Simulation summary

Formula; Space group; System; observed; Method; Electron affinity [eV]
α-germanium(II) selenide; Pnma, orthorhombic; 2D sheet, 1-layer-thick film; GeSe (Pnma): electron affinity = 4.27 eV (ionisation energy less the band gap); DFT (r2SCAN); 3.31
InGaAlAs3; P3m1; (11-20) surface, 6.2 Å film; -; DFT-PBE; 4.66